Calculated properties

InGa5As6 (R3) / HSE06@PBE / calculated energy gap: 0.9 eV
trigonal MoSeTe (No. 164), -1.2% biaxial strain in the (0001) plane / rev-vdW-DF2 / relative change in the (0001) interplanar spacing: 0.589 %
monoclinic Cu$_{7}$InO$_{4}$ (No. 10), +2% uniaxial strain along [001] / DFT-PBEsol / volume: 14 Å³ per atom
orthorhombic Si$_{4}$C$_{3}$Ge (No. 38), +0.8% uniaxial strain along [010] / optB88-vdW / D(E) averaged from about 0.2 eV below to about 0.2 eV above E$_{F}$: 0.102 states/eV per atom
hexagonal B$_{2}$NP (No. 187) / DFT (LDA) / lowest optical phonon frequency at Γ (imaginary shown as negative): -234.2 cm-1
Si3Ge5 (P-43m) / GFN1-xTB (tight binding) / Voigt–Reuss–Hill shear modulus: 37.45 GPa / Hill-averaged Young's modulus: 96.15 GPa / stiffness matrix element C11: 110.9 GPa / stiffness matrix element C12: 55.74 GPa / stiffness matrix element C44: 45.97 GPa / ν$_{VRH}$: 0.284
tetragonal Au$_{2}$CoSr$_{2}$O$_{6}$ (No. 139) / PBE+U / unit-cell edge length a: 3.737 Å / cell parameter along the c axis: 21.76 Å
rhombohedral AlSbFe$_{2}$O$_{6}$ (No. 146) / PET-OMat-S (machine-learned potential) / Voigt–Reuss–Hill shear modulus: 79.43 GPa / Hill-averaged Young's modulus: 206.5 GPa / stiffness matrix element C11: 309.7 GPa / stiffness matrix element C12: 137.6 GPa / stiffness matrix element C13: 105.3 GPa / stiffness matrix element C33: 247.7 GPa
cubic MoCaO$_{3}$, at 6 GPa / DFT-PBEsol / D(E) averaged from about 0.2 eV below to about 0.2 eV above E$_{F}$: 0.334 states/eV per atom
tetragonal TaTiO$_{4}$ (No. 113), -2.25% biaxial strain in the (001) plane, other dimensions held / SCAN / magnetization M: 0.2 μ_B/atom
Au3Cu3Sn2 (Pmm2) / MACE-MPA-0 (machine-learned potential) (remark: without LO-TO splitting) / maximum zone-center phonon frequency (no LO-TO splitting): 181 cm-1
cinnabar (HgS) / PBE+D3(BJ) / lowest optical phonon frequency at Γ (imaginary shown as negative): 32.04 cm-1
Pb2HfGeSi2N8 (Cm) / MACE-MPA-0 (machine-learned potential) / ΔE$_{f}$: -0.1 eV/atom
orthorhombic ordered Ba$_{0.5}$Sr$_{0.5}$Fe$_{2}$ (No. 20) / DFT-PBE / ΔE$_{f}$: 0.6 eV/atom
orthorhombic NbZrPbSnO$_{6}$ (No. 44), +3% uniaxial strain along [100], other dimensions held / SevenNet-l3i5 (machine-learned potential) / strain energy per atom: 7.320 meV atom⁻¹ / applied uniaxial stress (σ > 0 for tension): 5.232 GPa
Na2YAuCl6 (Fm-3m), at 2 GPa / optB88-vdW / calculated energy gap: 1.8 eV
rock-salt BAs / GFN1-xTB (tight binding) / Voigt–Reuss–Hill shear modulus: 82.25 GPa / Hill-averaged Young's modulus: 210.8 GPa / stiffness matrix element C11: 297.6 GPa / stiffness matrix element C12: 92.32 GPa / stiffness matrix element C44: 70.88 GPa / ν$_{VRH}$: 0.281 [observed: BAs (cubic, F-43m): Young's modulus 388 GPa (single crystal), Poisson's ratio 0.22; BAs (zinc blende, F-43m): shear modulus 128 GPa (single crystal, from measured elastic constants)]
NbSi3C4 (P3m1) / WC (remark: doubtful: it includes the strain energy of another functional's geometry) / ΔE$_{f}$: 0.0 eV/atom
cubic Cu$_{2}$O (No. 224), +2.4% biaxial strain in the (001) plane / DFT-PBEsol / lowest optical phonon frequency at Γ (imaginary shown as negative): 60.43 cm-1
SnHfSe$_{2}$Te$_{2}$, 2D sheet, +1.5% biaxial strain in its plane / DFT-PBE / mean nearest-neighbour (NN) spacing: 2.765 Å / separation of the outermost nuclei along the surface normal: 3.362 Å / shortest Sn nearest-neighbour distance: 2.799 Å / distance from Sn to its farthest first-shell neighbor: 3.040 Å
inverse perovskite InSc$_{3}$N, -1.5% biaxial strain in the (001) plane / DFT-PBEsol / D(E) averaged from about 0.2 eV below to about 0.2 eV above E$_{F}$: 0.449 states/eV per atom / strain energy per atom: 6.678 meV atom⁻¹ / mean in-plane stress σ$_{∥}$ (positive = tensile): -4.253 GPa
tetragonal Al$_{2}$Pt (No. 140) / DFT-PBE / K$_{0}$: 133 GPa
orthorhombic PdCl$_{2}$ (No. 58), on the lattice of CrCl2 / DFT (LDA) / mean nearest-neighbour (NN) spacing: 2.357 Å / average Pd-site bond length (6 nearest neighbors): 2.407 Å
orthorhombic SnSi$_{5}$Ge$_{6}$ (No. 25) / AM05 (remark: doubtful: the gap is so narrow that the bands may be inverted) / orientationally averaged effective hole mass (harmonic average): 0.148 m_e
AlScO$_{3}$ perovskite (No. 62), -1.5% biaxial strain in the (010) plane / DFT-PBEsol / volume: 9 Å³ per atom [observed: unstrained AlScO3 (Pnma): volume 9.30 Å³/atom (diffraction)]
SnSi2CGe2 (Cm), +2.4% biaxial strain in the (001) plane / DFT-r2SCAN / calculated energy gap: 0.0 eV
tetragonal InSc$_{2}$YN$_{4}$ (No. 139) / MACE-MPA-0 (machine-learned potential) (remark: without LO-TO splitting) / maximum zone-center phonon frequency (no LO-TO splitting): 543 cm-1
cubic Hf$_{3}$Ge (No. 223), on the lattice of Nb3Ge / PET-OMat-S (machine-learned potential) / K$_{0}$: 197 GPa
2H-SiC (P63mc), +1.5% biaxial strain in the (10-10) plane / GFN1-xTB (tight binding) / volume: 12 Å³ per atom [observed: unstrained SiC (P63mc): volume 10.34 Å³/atom (diffraction)]
trigonal Pt$_{2}$VS$_{3}$Se$_{3}$ (No. 156) / DFT-r2SCAN / magnetization M: 0.1 μ_B/atom
orthorhombic Ti$_{4}$CN$_{3}$ (No. 65), +1.6% uniaxial strain along [001], other dimensions held / MACE-MPA-0 (machine-learned potential) / strain energy per atom: 3.946 meV atom⁻¹ / applied uniaxial stress (σ > 0 for tension): 8.074 GPa
orthorhombic ordered Hf$_{0.5}$Ti$_{0.5}$Si$_{2}$ (No. 38), -0.75% uniaxial strain along [100] / DFT-PBE / volume: 15 Å³ per atom